DFT-PBE predicts that K2CuBiBr6 [Fm-3m] (at 4 GPa) has an average volume per atom of 30.0 Å^3/atom. SevenNet-0 (machine-learned potential) predicts that trigonal MgCdZnO3 [#156] (+2% biaxial strain in the (11-20) plane) has an average volume per atom of 11.4 Å^3/atom. PET-OMAD-S+D3(BJ) (machine-learned potential) gives tetragonal CdHgBr2I2 [#115] (+1% uniaxial strain along [110]) an average volume per atom of 33.5 Å^3/atom. When TiO2 (P42/mnm) is measured, the volume is 10.39 Å³/atom (diffraction). PET-MAD-S 1.6+D3(BJ) (machine-learned potential) predicts that cubic titanium dioxide [#227] has an average volume per atom of 24.1 Å^3/atom. r2SCAN+rVV10 predicts that tetragonal Sr2ZrTiO6 [#87] has an average volume per atom of 12.8 Å^3/atom. DFT (r2SCAN) gives orthorhombic AuSn8Sb [#21] (+2.25% biaxial strain in the (001) plane) an average volume per atom of 28.2 Å^3/atom. rigid-ion Morse (force field) predicts that TiSi3O8 [R-3m] (R-3m order with 38% unlike pairs) has an average volume per atom of 18.5 Å^3/atom. When unstrained K2MoCl6 (Fm-3m) is measured, the volume is 26.55 Å³/atom (diffraction). PET-OMat-S (machine-learned potential) gives K2MoCl6 [Fm-3m] (+2.25% biaxial strain in the (111) plane) an average volume per atom of 29.0 Å^3/atom. vdW-DF-cx gives WSiC2 [P-4m2] an average volume per atom of 12.0 Å^3/atom. PET-MAD-S 1.6 (machine-learned potential) gives Li4ScNbN4 [P2/m] (-3% uniaxial strain along [100]) an average volume per atom of 9.3 Å^3/atom. MACE-MPA-0 (machine-learned potential) gives trigonal NbWCN [#156] an average volume per atom of 10.6 Å^3/atom. Measurements on YGa2 (P6/mmm) find a volume of 21.05 Å³/atom (diffraction). DFT (LDA) gives hexagonal YGa2 [#191] an average volume per atom of 19.5 Å^3/atom. DFT-PBEsol predicts that KLaSn2O6 [P4/mmm] has an average volume per atom of 13.4 Å^3/atom. DFT (r2SCAN) predicts that GeSnO4 [F-43m] has an average volume per atom of 24.7 Å^3/atom. PET-OMat-S (machine-learned potential) gives tetragonal MnFePt6 [#123] (+1.5% uniaxial strain along [110]) an average volume per atom of 15.1 Å^3/atom. DFT-PBE gives LaBi2FeO6 [R3] an average volume per atom of 15.5 Å^3/atom. MACE-MPA-0 (machine-learned potential) gives Fe2ZrSi2 [I4/mmm] (-1.2% biaxial strain in the (001) plane) an average volume per atom of 13.9 Å^3/atom. PBE+D3(BJ) predicts that orthorhombic TaMoSn2S8 [#25] (-0.5% biaxial strain in the (010) plane) has an average volume per atom of 20.4 Å^3/atom. rev-vdW-DF2 gives Al4Se3S [Cm] an average volume per atom of 24.2 Å^3/atom. DFT (LDA) gives Pb3CdTe4 [Imma] (-0.8% biaxial strain in the (100) plane) an average volume per atom of 30.3 Å^3/atom. MACE-MPA-0 (machine-learned potential) predicts that trigonal magnesium germanium nitride [#156] (+2% biaxial strain in the (0001) plane) has an average volume per atom of 12.9 Å^3/atom. When RbBr (Fm-3m) is measured, the volume is 40.65 Å³/atom (diffraction). DFT-PBEsol gives B2 rubidium bromide an average volume per atom of 34.1 Å^3/atom. DFT-PBEsol gives trigonal Ir2PtNi [#156] an average volume per atom of 13.6 Å^3/atom. PET-MAD-S 1.6 (machine-learned potential) gives rhombohedral BaCaF4 [#166] an average volume per atom of 16.6 Å^3/atom.